Simulation summary

formula & symmetry & case & method & remark & result & measured \\
\hline
PbGeZrTiO$_{6}$ & No. 25 & on the lattice of SnPbZrTiO6 & DFT-PBEsol & - & nearest-neighbor distance averaged over all atoms 1.993 Å; average Ge-site bond length (4 nearest neighbors) 2.193 Å & - \\
Ag2Sb & P4/nmm & - & DFT (LDA) & - & D(E) averaged from about 0.2 eV below to about 0.2 eV above E$_{F}$ 0.359 states/eV per atom & - \\
Ta2O5 & Pmm2 & +1% uniaxial strain along [001] & vdW-DF-C09 & - & direction-averaged hole mass m$_{h}$ (harmonic mean) 1.766 mₑ & - \\
Mo$_{3}$Ru$_{3}$Ge$_{2}$Si & No. 174 & - & PET-OMat-S (machine-learned potential) & - & elastic stiffness coefficient c$_{44}$ 78.06 GPa & - \\
beta-Mn$_{2}$V$_{2}$O$_{7}$ & - & +3% uniaxial strain along [100], other dimensions held & DFT-r2SCAN & - & theoretical band gap E$_{g}$ 0.8 eV & unstrained Mn2V2O7 (beta, monoclinic thortveitite-like, C2/m): band gap 1.75 eV (powder, UV-vis diffuse reflectance) \\
HfTiVTe6 & P3m1 & on the lattice of HfZrVTe6 & PBE+D3(BJ) & - & net spin moment 0.1 Bohr magnetons per atom & - \\
Nb$_{4}$CN$_{3}$ & No. 25 & at 3 GPa & DFT-PBE & - & D(E) averaged from about 0.2 eV below to about 0.2 eV above E$_{F}$ 0.388 states/eV per atom & - \\
Y$_{4}$Al$_{4}$Ge$_{3}$Si & No. 38 & +2% biaxial strain in the (001) plane & DFT-PBEsol & - & maximum first-shell bond length around germanium 3.067 Å; strain perpendicular to the (001) plane -1.260 % & - \\
PbTiTa$_{2}$Se$_{8}$ & No. 8 & +1.6% biaxial strain in the (001) plane & DFT-PBEsol & - & length of lattice vector a 18.92 Å; b 5.072 Å; c 6.812 Å; D$_{calc}$ 6.393 g/cc; nearest-neighbor distance averaged over all atoms 2.470 Å; d$_{min}$(Se–first shell) 2.364 Å & - \\
PbSi$_{6}$C$_{7}$ & No. 160 & - & DFT-PBEsol & doubtful: it includes the strain energy of another functional's geometry & ΔH$_{f}$ 0.1 eV per atom & - \\
MgGa$_{2}$As$_{2}$ & No. 166 & - & MACE-MPA-0 (machine-learned potential) & - & frequency of the lowest Γ-point optical mode (negative values denote imaginary frequencies) 62.46 cm^-1 & - \\
HfZrO$_{4}$ & No. 7 & -3% biaxial strain in the (001) plane & DFT-PBEsol & - & maximum first-shell bond length around hafnium 2.169 Å; strain perpendicular to the (001) plane 2.163 % & - \\
RbZn$_{4}$As$_{3}$ & No. 123 & -0.8% uniaxial strain along [110] & DFT (LDA) & - & theoretical band gap E$_{g}$ 0.0 eV & unstrained RbZn4As3 (P4/mmm): band gap 0.58 eV (polycrystal, Arrhenius fit of intrinsic resistivity above 595 K) \\
HfTiVN$_{3}$ & No. 156 & +1.6% biaxial strain in the (10-10) plane, other dimensions held & MS2 & - & D(E) averaged from about 0.2 eV below to about 0.2 eV above E$_{F}$ 0.502 states/eV per atom & - \\
MgZn$_{3}$S$_{2}$Se$_{2}$ & No. 8 & - & DFT (LDA) & - & ΔH$_{f}$ -0.9 eV per atom & - \\
Zr2AgC & P63/mmc & +1% biaxial strain in the (0001) plane, other dimensions held & DFT (LDA) & - & D(E) averaged from about 0.2 eV below to about 0.2 eV above E$_{F}$ 0.854 states/eV per atom & - \\
GdGaBi$_{2}$ & No. 122 & - & PBE+U & - & length of lattice vector a 4.498 Å; c 45.15 Å & - \\
LaBiFe$_{2}$O$_{6}$ & No. 146 & -0.8% biaxial strain in the (0001) plane & DFT-HSE06 & - & largest local spin magnetic moment μ$_{spin}$ 4.035 μ_B & - \\
O1-NiO$_{2}$ & No. 164 & +1.5% biaxial strain in the (0001) plane, other dimensions held & PBE+D3(BJ) & - & nearest-neighbor distance averaged over all atoms 1.893 Å; d$_{min}$(O–first shell) 1.893 Å; maximum first-shell bond length around oxygen 1.893 Å & - \\
CrSb$_{2}$ & No. 34 & -2.4% uniaxial strain along [010] & DFT-PBE & - & D(E) averaged from about 0.4 eV below to about 0.4 eV above E$_{F}$ 0.298 states/eV per atom; largest local spin magnetic moment μ$_{spin}$ 3.080 μ_B & unstrained CrSb2 (marcasite, Pnnm): ordered moment 1.94 μB (for Cr, neutron diffraction) \\
Al$_{3}$BN$_{4}$ & No. 215 & - & DFT-PBE & - & mean electronic dielectric constant ε$_{∞}$ 4.836; directionally averaged long-wavelength refractive index 2.199; double refraction (n$_{e}$ − n$_{o}$) 0.000 & - \\
Bi$_{2}$S$_{3}$ & - & nanosheet, on the lattice of Bi2Se3 & PET-OMat-S (machine-learned potential) & - & frequency of the lowest Γ-point optical mode (negative values denote imaginary frequencies) 35.08 cm^-1 & - \\
SnHfO$_{4}$ & No. 65 & - & LDA (VWN) & - & theoretical min. direct gap 2.237 eV & - \\
CdZnO$_{2}$ & No. 156 & -2.4% biaxial strain in the (0001) plane & PET-OMAD-S (machine-learned potential) & - & E(ε) − E(0) 6.890 meV atom⁻¹; half-trace of the in-plane stress tensor (compression negative) -3.303 GPa & - \\